formula	space group	system	method	remark	result	experiment
TiWN2(01-12) surface	No. 160	-	DFT (r2SCAN)	-	surface energy per unit area 1.94 J m⁻²	-
antifluorite Li2S	Fm-3m	-	r2SCAN+rVV10	-	mean atomic volume 15.2 Å³/atom	volume 15.62 Å³/atom (diffraction)
HfTi2Ni2(20-3) surface	No. 12	no spin	DFT (r2SCAN)	-	WF 3.48 eV	-
MoGaAl	Cmcm	(010) surface	DFT (r2SCAN)	on (010), next to Mo	Ea(H2* dissociation, r2SCAN) 0.08 eV; energy of the H2 dissociation transition state with the r2SCAN functional -0.58 eV; adsorption energy ΔE_ads of H2 dissociated into neighboring fragments, calculated with r2SCAN -0.72 eV	-
Hf5Pb2C4	No. 164	-	DFT (r2SCAN)	-	net magnetization 0.00 μB per atom	-
Cs2Th5Sb6	R-3m	-	r2SCAN+rVV10	-	net magnetization 0.00 μB per atom	-
LuCuO2	No. 166	-	HSE06's gap, shifted by Allen-Heine-Cardona theory (r2SCAN) and a learned potential's expansion (of a structure that only it relaxed)	-	band gap at 300 K using r2SCAN phonons 3.37 eV	-
MoTe2(0001) surface	No. 194	against: TiO2	r2SCAN+rVV10	-	ionization potential (semilocal DFT) 4.78 eV; electron affinity (semilocal DFT) 3.99 eV	ionisation energy 4.9 eV ((0001) face, photoemission); MoTe2 (P63/mmc): electron affinity 4.14 eV (film, 5.6 nm, UPS valence edge combined with the Tauc gap)